Simulation summary

A (100)-oriented surface of stannite copper cadmium germanium selenide (thickness t = 5.7 Å) was studied in PBEsol, where its IP equals 5.2 eV.

Within HSE06@PBE, NaBiS2 (R-3m) is found to have a calculated E_g^dir of 2.239 eV. As measured, NaBiS2 (alloy, Fm-3m) has a band gap of 1.4 eV (nanostructure, optical absorption).

Within PBEsol, a freestanding sheet of Al2SeS (R3m, rhombohedral) (N = 2 layers) (remark: doubtful) is found to have an IP of 5.8 eV.

Ba2GeSe2S2 (P2_1/m, monoclinic) was studied in r2SCAN, where its heat of formation equals -1.6 eV per atom.

Se_{N} in FeN (iron mononitride) (I-4m2, tetragonal) (+2.4% equibiaxial strain parallel to (001), Se doping level 12.5%) was studied in PBEsol, where its cell parameter a equals 3.032 Å, its unit cell dimension c equals 4.341 Å, its avg. dopant–NN distance (4 neighbors) equals 2.239 Å and its ΔV_atom/V_atom equals 7.296 %.

Cu3In2AlO6 (C2/m, monoclinic) was studied in PBE, where its volume per atom equals 13 Å3/atom.

Within PBE, the (11-20) surface of AuFeSe2 (R3m) (4.1 Å film) is found to have a net magnetic moment μ of 1.0 μB/atom.

A (0001)-oriented surface of InCu3O2 (R-3m, rhombohedral) (thickness t = 9.7 Å) was studied in RPBE, where its density of states within about 0.2 eV of the Fermi energy equals 0.054 states/eV per atom.